DFT results

SrLaIr in P3m1, No. 156, Gd<sub>La</sub>, substitution level 1/9 by hybrid DFT (HSE06) → density of states within about 0.4 eV of the Fermi energy 0.415 states/eV per atom, spin polarization near the Fermi level 1.94 %, net spin magnetic moment per cell 7.238 μB, maximum local spin moment 7.061 μB
β-Nb2C in P-31m, Hf substituting for Nb, 1 in 18 by DFT-LDA (remark: doubtful: it includes the strain energy of another functional's geometry) → energy of substitution 0.0 eV
LaRh6Ge3As in P-6m2, Al substituting for Ge, 1 in 9 by hybrid DFT (HSE06) → density of states within about 0.4 eV of the Fermi energy 0.264 states/eV per atom
MgIn<sub>2</sub> in Cm, No. 8, (010) face, t<sub>film</sub> = 10.0 Å by hybrid DFT (HSE06) → vacuum work function 3.7 eV
ordered Hg<sub>0.5</sub>Zn<sub>0.5</sub>Te in P2, No. 3, Au<sub>Hg</sub> (site 1 of 2), substitution level 1/6 by hybrid DFT (HSE06) → computed largest gap near E<sub>F</sub> 0.799 eV, computed electronic gap between occupied and empty levels 0.000 eV
Sc<sub>4</sub>Bi<sub>2</sub>O in I4/mmm, No. 139 by MACE-MPA-0 (machine-learned potential) → lowest ω<sub>opt</sub>(Γ) (< 0 if imaginary) 57.80 1/cm
antifluorite magnesium germanide, Rh<sub>Mg</sub>, with 3.12% rhodium by hybrid DFT (HSE06) (remark: doubtful: a hybrid seldom loses a moment, so this one has probably kept a false state from its start) → computed largest gap near E<sub>F</sub> 0.380 eV, computed electronic gap between occupied and empty levels 0.000 eV, net spin magnetic moment per cell 0.000 μB, maximum local spin moment 0.000 μB [observed: undoped Mg2Ge (Fm-3m): band gap = 0.54 eV (polycrystal)]
ZrTaNb4N6 in P3m1, Sb substituting for Nb (site 4 of 4), 1 in 16 by r2SCAN+SOC → density of states within about 0.4 eV of the Fermi energy 0.272 states/eV per atom
Sc<sub>2</sub>Se in P6<sub>3</sub>/mmc, No. 194 by SOGGA → density of states within about 0.2 eV of the Fermi energy 1.764 states/eV per atom
MgLa3Pt2AuIn2 in Amm2, Ge substituting for In, 1 in 8 by PET-OMAD-S (machine-learned potential) → energy of substitution -0.2 eV
SnPtO<sub>4</sub> in P2/m, No. 10 by B3LYP (remark: doubtful) → computed largest gap near E<sub>F</sub> 1.554 eV, computed electronic gap between occupied and empty levels 1.554 eV
NaCl-type cerium monoxide, (110) face, t<sub>film</sub> = 12.2 Å by WC → density of states within about 0.2 eV of the Fermi energy 2.213 states/eV per atom
BaBi2O4 in R-3m by SevenNet-0+D3(BJ) (machine-learned potential) → elastic stiffness coefficient c<sub>44</sub> 1.05 GPa, isotropic Poisson ratio (VRH) 0.441
Ba<sub>6</sub>Sr<sub>8</sub>Ca in R-3, No. 148, (0001) face, t<sub>film</sub> = 8.5 Å by DFT (r2SCAN) → specific surface energy 0.4 J m⁻²
Co<sub>3</sub>Ga<sub>2</sub>Al<sub>2</sub> in R-3m, No. 166 by PBEsol+DMFT → maximum PM-phase persistent d-shell moment 0.198 μB, max. instantaneous d moment 1.340 μB, m*/m<sub>band</sub> 1.390
LuB12 in Fm-3m, (001) surface, 3.7 Å film by hybrid DFT (HSE06) (remark: doubtful: it includes the strain energy of another functional's geometry) → specific surface energy 4.0 J m⁻²
rubidium tetrachloromanganate(II) (Rb<sub>2</sub>MnCl<sub>4</sub>) in I4/mmm, No. 139 by DFT (PBEsol) → maximum local spin moment 4.328 μB [observed: ordered moment = 4.4 μB (tetragonal, for Mn, 4.2 K)]
MgRh<sub>2</sub>PtB in P4/mmm, No. 123, Ga<sub>B</sub>, substitution level 1/8 by DFT (r2SCAN) → energy of substitution 1.7 eV
Ni<sub>2</sub>CuAl in I4/mmm, No. 139, (100) face, t<sub>film</sub> = 9.3 Å by hybrid DFT (HSE06) → computed band gap E<sub>g</sub> 0.0 eV
VWSn in I4/mmm, No. 139 by PET-OMat-S (machine-learned potential) → ΔH<sub>f</sub> 0.0 eV atom⁻¹
TaNi<sub>2</sub>P<sub>2</sub>, (11-20)-oriented film, ~15 Å thick, indexed on the ordered crystal's axes, outermost Ni replaced by Pt by DFT (PBEsol) → nearest-neighbor distance averaged over all atoms 2.253 Å, thickness excluding van der Waals radii 13.25 Å, nearest-neighbor distance between a substituted site and the rest of the film 2.299 Å
BaRuCoO<sub>5</sub> in C2/c, No. 15, (110) face, t<sub>film</sub> = 10.4 Å by hybrid DFT (HSE06) (remark: doubtful: this k-mesh is coarse for a metal) → valence band maximum below the vacuum level 5.2 eV
Sr<sub>3</sub>MgIn in Cmcm, No. 63, (001) face, t<sub>film</sub> = 8.7 Å by PET-OMAD-S (machine-learned potential) → specific surface energy 0.4 J m⁻²
perovskite Ti<sub>3</sub>AlC by DFT (r2SCAN) → B<sub>0</sub> 163 GPa [observed: bulk modulus = 140.4 GPa (powder)]